Calculated properties

In the lab, Ga2O3 (C2/m) shows a formation enthalpy of -1089 kJ/mol (298 K, Kubaschewski thermochemical tables). Calculations on alpha-Ga2O3 (space group R-3c) with LDA (remark: doubtful: it includes the strain energy of another functional's geometry) yield an E_f of -2.19 eV per atom.